{"formula": "Tl2V2O7", "sg": "No. 227", "xc": "r2SCAN+rVV10", "enthalpy of formation [eV per atom]": -1.9}
{"formula": "Ti2Mn3Sb", "sg": "No. 164", "case": "double counting: fixed, bands: pbesol, kelvin: 600", "xc": "PBEsol+DMFT at 600 K with a fixed double counting", "share of the density of states projected onto magnetic ions at the poorer gap edge in dynamical mean-field theory (0 if there is no gap or a wide band sets it) [%]": 0.00}
{"formula": "Cu3Si2O7", "sg": "No. 164", "xc": "r2SCAN+U", "cell volume per atom [A^3/atom]": 14}
{"formula": "MnTh2N4", "sg": "No. 139", "xc": "GGA-PBEsol", "cell volume per atom [A^3/atom]": 13}
{"formula": "Fe5Be2Si", "sg": "No. 140", "xc": "r²SCAN", "magnetic moment [μB per atom]": 1.5}
{"formula": "PtHg", "sg": "No. 194", "measured": "PtHg (P4/mmm): formation enthalpy -18.4 kJ/mol (quoted)", "xc": "r²SCAN", "enthalpy of formation [eV per atom]": 0.1}
{"formula": "GaV2O4", "sg": "No. 141", "xc": "r2SCAN+U", "theoretical density [g cm⁻³]": 5.32, "E_compound − E_competing phases [meV per atom]": -44, "DOS at the Fermi level [per eV per atom]": 0.13}
{"formula": "SrTl2", "sg": "No. 194", "xc": "r²SCAN", "energy release (−ΔE) on reactive uptake of N2 [eV per molecule]": 0.52, "first-step gravimetric N2 capacity [%]": 5.6}
{"formula": "CsCl-type MgPd", "sg": "Pm-3m", "measured": "volume 15.78 Å³/atom (diffraction)", "xc": "r²SCAN", "cell volume per atom [A^3/atom]": 16}
{"formula": "Sc3Se3S", "sg": "No. 221", "xc": "r2SCAN+rVV10", "theoretical density [g cm⁻³]": 4.47, "E_compound − E_competing phases [meV per atom]": 105, "energy of cohesion [eV per atom]": 5.35, "DOS at the Fermi level [per eV per atom]": 0.24}
{"formula": "NaCoH4", "sg": "P4/mmm", "xc": "r²SCAN", "magnetic moment [μB per atom]": 0.0}
{"formula": "Ni2Fe10O15(SeO3)2", "sg": "No. 155", "xc": "derived from the RPA on the spins' coupling (on r2SCAN+U's orbitals)", "ΔE_RPA = E(FM) − E(lowest antiparallel order) [meV per magnetic atom]": 217}
{"formula": "Sc2Ni3Si", "sg": "No. 194", "case": "(10-10) face, no spin", "xc": "r²SCAN", "E_vac − E_F [eV]": 3.6}
{"formula": "MgScAlO4", "sg": "No. 160", "xc": "HSE", "calculated E_gap [eV]": 6.1}
{"formula": "Tl3PbNi4O14", "sg": "No. 166", "xc": "r²SCAN", "cell volume per atom [A^3/atom]": 11}
{"formula": "SrLa4Ni2N5", "sg": "No. 139", "case": "double counting: fixed, bands: pbesol, kelvin: 600", "xc": "PBEsol+DMFT at 600 K with a fixed double counting, paramagnetic", "paramagnetic DMFT band gap [eV]": 0.0, "m*/m_band (DMFT)": 1.81, "Sommerfeld parameter γ per f.u. in dynamical mean-field theory (DMFT) [mJ/(mol K²)]": 29.5, "maximum persistent local moment μ_loc (one Cartesian component, paramagnetic DMFT) [μB]": 0.38, "highest DMFT-calculated instantaneous local moment along the quantization axis [μB]": 1.10}